Calculated properties

CGe₄Si₅ (space group R3m, #160) (-2% uniaxial strain parallel to [0001]) was studied in HSE, where its volume equals 18.8 Å³ per atom. Within GGA-PBEsol, CsHgInCl6 (space group P312) (remark: without LO-TO splitting) is found to have a highest zone-center phonon frequency of 260 cm⁻¹. c-boron nitride (-0.5% uniaxial strain parallel to [111]) was studied in non-SCC DFTB (tight binding), where its volume equals 6.3 Å³ per atom. In the lab, unstrained BN (F-43m) shows a volume of 5.91 Å³/atom (diffraction). ordered Ge₁.₅Si₁.₅C (space group Pmm2, #25) (under 3 GPa pressure) was studied in HSE, where its computed smallest direct gap equals 0.376 eV. thortveitite-type scandium digermanate (space group C2/m, #12) (under biaxial strain of -1.5% in the (100) plane) was studied in MACE-MPA-0+D3(BJ) (machine-learned potential) (remark: without LO-TO splitting), where its highest zone-center phonon frequency equals 951 cm⁻¹. Within r²SCAN, Al₃CoIr₂ (space group P4/mmm, #123) is found to have a lowest optical phonon at the zone centre (negative if imaginary) of 101.7 cm⁻¹. Within MS-B86bl, AuHf (space group P4/nmm, #129) is found to have a volume of 19.0 Å³ per atom. Within DFT-LDA, ordered GaTe₀.₇₅Se₀.₂₅ (space group P3m1, #156) is found to have a volume of 27.5 Å³ per atom. Within SevenNet-l3i5 (machine-learned potential), Cd2HgZnSe3S (space group Pmm2) is found to have a formation energy of -0.54 eV per atom. Within DD-r2SCANH, Al₂InSe₃ (space group C2/m, #12) is found to have a computed band gap of 2.62 eV. Within N12, zinc orthosilicate-III (space group Pnma, #62) (+3% [001]/[010] shear strain) is found to have an energy relative to the unstrained cell of 1.654 meV/atom and a shear stress of 1.333 GPa. BaSr3Cu2O4Se2 (space group I4mm) was studied in HSE, where its formation energy equals -1.85 eV per atom.